How well do first-principles methods describe L21 ZrCu2In?

Lattice constant a
- lab: 6.37 Å (diffraction)
- lab: 6.338 Å
- calculated, r2SCAN meta-GGA: 6.386 Å
- calculated, GGA-PBEsol: 6.346 Å

Volume
- lab: 16.15 Å³/atom (diffraction)
- calculated, HSE06 hybrid DFT: 16.45 Å³/atom
- calculated, TPSS: 16.22 Å³/atom
- calculated, GGA-PBEsol: 15.95 Å³/atom
- calculated, rMS-RPBEl: 16.34 Å³/atom
- calculated, MACE-MPA-0 (machine-learned potential): 16.7 Å³/atom
- calculated, DFT-LDA: 15.4 Å³/atom
- calculated, GGA-PBE: 16.7 Å³/atom
- calculated, PET-OMAD-S (machine-learned potential): 15.95 Å³/atom
- calculated, WC: 16.04 Å³/atom
- calculated, r2SCAN+rVV10: 16.09 Å³/atom
- calculated, r2SCAN meta-GGA: 16.28 Å³/atom
- calculated, AM05: 15.95 Å³/atom
- calculated, r2SCAN+SOC: 16.27 Å³/atom